Computed values

crystal & space group & case & functional & result & experiment \\
\hline
Sn$_{3}$P$_{4}$ & I$\bar{4}$3d, #220 & under 20 GPa pressure & GGA-PBEsol & lattice parameter a 7.745 Å; mass density 6.863 g/cm3; average nearest-neighbor distance 2.597 Å; average P-site bond length (3 nearest neighbors) 2.597 Å & - \\
MoWO$_{6}$ & P4/n, #85 & +0.5% biaxial strain parallel to (001) & GGA-PBE & lattice parameter a 5.305 Å; c 8.137 Å; mass density 5.450 g/cm3; average nearest-neighbor distance 1.822 Å; distance from tungsten to the closest atom in its first coordination shell 1.749 Å; maximum distance from W to its first-shell neighbors 1.916 Å & - \\
Heusler Co$_{2}$MnSi & Fm$\bar{3}$m, #225 & under 5 GPa pressure & GGA-PBEsol & lattice parameter a 5.524 Å; mass density 7.918 g/cm3; average nearest-neighbor distance 2.392 Å; distance from manganese to the closest atom in its first coordination shell 2.392 Å; maximum distance from Mn to its first-shell neighbors 2.392 Å; ΔV/V -1.934 % & Co2MnSi (L2_1 Heusler, Fm-3m) at ambient pressure: a = 5.654 Å \\
vacancy-ordered double perovskite SnCs$_{2}$Cl$_{6}$ & - & under 0.5 GPa pressure & r²SCAN & lattice parameter a 10.35 Å; mass density 3.576 g/cm3; average nearest-neighbor distance 2.721 Å; distance from tin to the closest atom in its first coordination shell 2.452 Å; maximum distance from Sn to its first-shell neighbors 2.452 Å; ΔV/V -3.698 % & SnCs2Cl6 (K2PtCl6 type (J1_1), Fm-3m) at ambient pressure: a = 10.37 Å \\